Computed values

GW (G0W0 from PBE) gives Ga2Zn2O5 [P-3m1] a calculated direct band gap of 3.023 eV.
Experimentally, W0.5Mo0.5SSe (alloy, P63/mmc) has an optical gap of 1.74 eV (nanostructure, UV-Vis absorbance). mBEEF predicts that ordered W0.5Mo0.5SSe [P3m1] has a calculated direct band gap of 1.386 eV.
When unstrained Zn2TiO4 (cubic inverse spinel, Fd-3m) is measured, the optical gap is 3.56 eV (direct Tauc plot, phase assigned within multiphase powder, diffuse reflectance Tauc plot). PBEsol gives Zn2TiO4 [P4_322] (under biaxial strain of +1.5% in the (001) plane) a calculated direct band gap of 2.389 eV.
PBEsol predicts that Cs3NbO4 [Imm2] (-0.75% biaxial strain in the (001) plane) has a calculated direct band gap of 3.518 eV.
HSE06 predicts that RbClF6 [R-3m] (in the unit cell of KClF6) has a calculated direct band gap of 4.578 eV.
r2SCANh predicts that CaGaF5 [Immm] has a calculated direct band gap of 8.025 eV.
SCAN gives RuO4 [C2/c] ((100) biaxial strain, ε_∥ = -3%, ε_⊥ = 0) a calculated direct band gap of 2.542 eV.
HSE06 gives AlNbO4 [P2_12_12] ((100) biaxial strain, ε_∥ = +1%, ε_⊥ = 0) a calculated direct band gap of 4.103 eV.
HSE06 gives ordered LiIn0.5Al0.5Se0.75S1.25 [P1] ((100) biaxial strain, ε_∥ = +1%, ε_⊥ = 0) a calculated direct band gap of 3.573 eV.
CAM-B3LYP predicts that KHgNO3Cl2 [P6_3/mmc] has a calculated direct band gap of 8.374 eV.
CAM-B3LYP gives Ga6As5Sb [Pm] a calculated direct band gap of 3.181 eV and a median optical transition energy of 7.069 eV.
HSE06 predicts that WCl6 [P-31m] (in the unit cell of TcCl6) has a calculated direct band gap of 2.268 eV.